DFT results

tetragonal potassium niobate ([100] axis strained by +2.4%, remaining dimensions unchanged) was studied in r2SCAN+D3(BJ) (remark: without LO-TO splitting), where its highest zone-center phonon equals 598 cm-1. Measurements on unstrained KNbO3 (orthorhombic perovskite, Amm2) find a highest zone-centre phonon of 600 cm⁻¹ (ceramic, 300 K, Raman).